We ran HSE06 hybrid DFT on SnSi₂ (P3̄m1) and found that its calculated band gap Eg is 0.5 eV.
When HfZrO₃Te (Pmm2) is calculated with PBE0@PBE, the calculated band gap Eg is 2.0 eV.
We ran DFT (PBEsol) on tetragonal hafnium(IV) oxide (strained +3% in shear between [100] and [001]) and found that its calculated direct band gap is 4.672 eV. Experimentally, unstrained HfO2 (monoclinic, P21/c) has a smallest direct gap of 5.61 eV (powder, 300 K, diffuse reflectance).
We ran HSE06@PBE on CsMgBiH₆ (P3m1) and found that its calculated band gap Eg is 3.7 eV.